First-principles data

LiAuS (space group P6_3/mmc, no. 194)
functional: DFT (PBEsol)
V/N: 17.5 Å³ per atom
experimental value: LiAuS (Fddd): volume = 18.69 Å³/atom (153 K, diffraction)

MgVAsO6 (space group Cm, no. 8), at 1.5 GPa
functional: HSE06 hybrid DFT
calculated lowest direct band-gap energy E_dir: 3.871 eV

ScTiTaO6 (space group P4_2nm, no. 102)
functional: RPBE
calculated VBM–CBM gap: 2.35 eV

Ca2H2ClBr (space group P4mm, no. 99), -3% biaxial strain in the (001) plane, other dimensions held
functional: HSE06 hybrid DFT
calculated VBM–CBM gap: 5.07 eV

Ag3Cl2Br (space group I4/mmm)
functional: GFN1-xTB (tight binding)
harmonic average of the effective mass of holes over crystal directions: 0.665 m0
Hill-averaged shear modulus G_H: 6.51 GPa
Hill Young's modulus E_H: 18.83 GPa
elastic stiffness constant C11: 70.32 GPa
elastic stiffness constant C12: 62.55 GPa

AlB2N2P (space group Cm, no. 8)
functional: rVV10
V/N: 13.7 Å³ per atom

Sb2S3, 2D sheet, +1.5% biaxial strain in its plane
functional: DFT (PBEsol)
average nearest-neighbor distance: 2.503 angstrom
height difference Δz between the highest and lowest atoms: 4.826 angstrom
shortest bond length from Sb to its first coordination sphere: 2.425 angstrom
maximum distance from Sb to its first-shell neighbors: 2.899 angstrom

Cs2ZnSeSO6 (space group R-3m, no. 166), +0.5% biaxial strain in the (0001) plane
functional: DFT (PBEsol)
calculated VBM–CBM gap: 3.43 eV

CoAg (space group Pmmn)
functional: DFT (PBE)
V/N: 14.6 Å³ per atom

HfZrTi2O8 (space group Pmm2, no. 25), +1.2% uniaxial strain along [001]
functional: DFT (PBEsol)
maximum distance from O to its first-shell neighbors: 2.191 angstrom
mean ε_trans: -0.372 %

Ge3N4 (space group Fd-3m, no. 227), on the lattice of Si3N4
functional: DFT (PBE)
ν_H: 0.313
longitudinal sound velocity v_l (polycrystalline): 9.901 km s⁻¹
shear sound speed (polycrystalline): 5.168 km s⁻¹
elastic-constant Debye temperature T_D: 845.6 K

PtTe2 (space group P-3m1, no. 164)
functional: DFT (PBE)
calculated VBM–CBM gap: 0.00 eV
experimental value: PtTe2 (1T monolayer, P-3m1): band gap = 0.51 eV (monolayer, film, scanning tunneling spectroscopy)

HfGeSi4N8 (space group Pm, no. 6)
functional: r²SCAN+rVV10
remark: doubtful: it includes the strain energy of another functional's geometry
enthalpy of formation: -1.11 eV per atom

monoclinic HfO2 (space group P21/c), -4.5% biaxial strain in the (010) plane, other dimensions held
functional: DFT (PBE)
m_e*: 1.19 m0

ordered Al0.5Ga0.5P (space group P-4m2, no. 115)
functional: GFN1-xTB (tight binding)
V/N: 21.9 Å³ per atom

Cu3Au-type Ni3In
functional: DFT (PBEsol)
magnetization M: 0.17 μ_B/atom